Crystal & Symmetry & Case & lab value & Theory & Result \\
\hline
TaNbRu2Ir4 & Pmm2 & on the lattice of TaNbRu2Co4 & - & r2SCAN & mean density of states in a window of roughly ±0.2 eV centred on E$_{F}$ 0.521 states/eV per atom \\
Ta$_{2}$RhTe$_{6}$ & C2/m & - & - & HSE06 & computed VBM–CBM gap 0.00 eV \\
TaVP$_{2}$O$_{10}$ & P4mm & under 4 GPa pressure & - & r2SCAN & median optical transition energy 6.657 eV \\
CaCu4As2 & R-3m & +1.2% shear strain between [11-20] and [1-100] & - & r2SCAN & computed VBM–CBM gap 0.00 eV \\
SbGaF$_{6}$ & R$\bar{3}$ & - & - & LDA & computed VBM–CBM gap 3.77 eV \\
LiCoN & Pmn2$_{1}$ & - & - & TPSS & computed VBM–CBM gap 0.00 eV \\
NiFe & P4$_{2}$/mmc & starting from the P42/mmc structure & Fe0.5Ni0.5 (alloy, Fm-3m): ordered moment 2.54 μB (single crystal, for Fe, 300 K, disordered, neutron scattering) & r2SCAN & mean density of states in a window of roughly ±0.2 eV centred on E$_{F}$ 0.555 states/eV per atom; near-E$_{F}$ spin polarization -47.25 %; largest on-site spin moment 3.017 μB \\
beta-brass (CuZn) & - & - & volume 12.77 Å³/atom (diffraction) & PET-OMat-S (machine-learned potential) & average volume per atom 13.0 Å³ per atom \\
C$_{8}$H$_{18}$As$_{2}$O$_{4}$ & C2/m & - & - & r2SCAN+rVV10 & electron band mass 4.11 mₑ \\
VS$_{2}$ (vanadium disulfide) & P6$_{3}$/mmc & with the lattice vectors of NbS$_{2}$ & - & rev-vdW-DF2 & computed VBM–CBM gap 0.00 eV \\
Ta2IrAl3 & P63/mmc & - & - & r2SCAN & lattice parameter along the a axis 5.131 angstrom; lattice parameter c 8.034 angstrom; density 11.52 g/cm³; average nearest-neighbor distance 2.631 angstrom; distance from tantalum to the closest atom in its first coordination shell 2.870 angstrom; longest Ta–neighbour distance in the first coordination sphere 3.176 angstrom \\
La$_{4}$As$_{2}$SSe$_{2}$ & C2/m & -2% strain applied along the [010] axis & - & HSE06 & mean density of states in a window of roughly ±0.2 eV centred on E$_{F}$ 0.240 states/eV per atom \\